Simulation summary

Within BLYP, rock-salt tantalum carbide is found to have a calculated E$_g$ of 0.00 eV.
A 2D slab of Bi$_5$SbTe$_9$ (space group Cm) (2L) was studied in PBE+D3(BJ), where its calculated E$_g$ equals 0.52 eV.
The (11-20) surface of MgCdTe2 (space group P3m1) (7.0 Å film) was studied in HSE06@PBE, where its calculated E$_g$ equals 2.80 eV.
Experimentally, TiS2 (P-3m1) has a band gap of 0.3 eV (CdI2 type, single crystal). titanium disulfide (TiS$_2$) (space group P$\bar{3}$m1) was studied in optB86b-vdW, where its calculated E$_g$ equals 0.00 eV.
Experimentally, bulk PtBi2 (Pa-3) has a band gap of 0 eV (a metal, no gap). A (001) slab of pyrite-type platinum dibismuthide (space group Pa$\bar{3}$) (6.7-Å-thick slab) was studied in rev-vdW-DF2, where its calculated E$_g$ equals 0.00 eV.
Within PBE, a (10$\bar{1}$0) slab of NiAs-type IrSn (3.5-Å-thick slab) is found to have a calculated E$_g$ of 0.00 eV.
Within RPBE, a (11$\bar{2}$0) slab of Ru-Rh compound RuRh (space group P$\bar{6}$m2) (4.0-Å-thick slab) is found to have a calculated E$_g$ of 0.00 eV.
In experiments on bulk CuNbO3 (monoclinic, C2/m), the band gap is 2.0 eV. A (11$\bar{2}$0) slab of CuNbO$_3$ (copper niobium oxide) (space group R$\bar{3}$c) (7.7-Å-thick slab) was studied in AM05, where its calculated E$_g$ equals 0.97 eV.
A 2D slab of ordered YBiSe$_{1.5}$Te$_{1.5}$ (space group Cm) (1 layer thick) was studied in PBE0@PBE, where its calculated E$_g$ equals 2.72 eV.
Within HSE06, Zr$_3$Te$_2$S (space group R32) is found to have a calculated E$_g$ of 0.00 eV.
Within HSE06+D3(BJ), a (010) slab of ordered MgSe$_{0.75}$Te$_{0.25}$ (space group Cm) (6.5-Å-thick slab) is found to have a calculated E$_g$ of 3.57 eV.
Within PBE0@PBE, a (100) slab of K$_2$PtH$_4$ (potassium platinum hydride) (space group I4/mmm) (5.7-Å-thick slab) is found to have a calculated E$_g$ of 5.06 eV.
CsCrAsPTe7 (space group P1) was studied in PW91, where its calculated E$_g$ equals 0.27 eV.
A (110) slab of K-Tl-Bi compound KTl$_2$Bi (space group Fm$\bar{3}$m) (5.8-Å-thick slab) was studied in PBE, where its calculated E$_g$ equals 0.00 eV.
The (11-20) surface of Ca2NBr (space group R-3m) (3.7 Å film) was studied in PBE+D3, where its calculated E$_g$ equals 1.27 eV.
The (100) surface of InGa2As3 (space group Imm2) (8.2 Å film) was studied in PBEsol, where its calculated E$_g$ equals 0.99 eV.
Within HSE03, monoclinic bismuth vanadate (space group C2/c) is found to have a calculated E$_g$ of 1.61 eV.
Within HSE06@PBE, the (001) surface of GeSiO4 (space group P21/c) (4.7 Å film) is found to have a calculated E$_g$ of 3.15 eV.
Within vdW-DF-cx, a (001) slab of Ti-Al compound TiAl$_2$ (space group I4$_1$/amd) (6.1-Å-thick slab) is found to have a calculated E$_g$ of 0.00 eV.
Within HSE06+D3(BJ), Sb6Te5Se (space group P3m1) (remark: doubtful: the step to a band edge, which was taken from another method's bands, may not hold here) is found to have a calculated E$_g$ of 0.19 eV.
Within HSE06@PBE, the (010) surface of InGaAl2P4 (space group Cm) (7.9 Å film) is found to have a calculated E$_g$ of 2.15 eV.
Within optB88-vdW, a 2D slab of Ta$_3$S$_5$Te (space group Cm) (2L) is found to have a calculated E$_g$ of 0.00 eV.
Experiment gives bulk GeO2 (rutile, P42/mnm) a band gap of 4.68 eV. A (100) slab of rutile germanium dioxide (space group P4$_2$/mnm) (4.4-Å-thick slab) was studied in HSE06@PBE, where its calculated E$_g$ equals 4.22 eV.
Within PBE0, NaLiMg2V2O8 (space group Amm2) is found to have a calculated E$_g$ of 5.80 eV.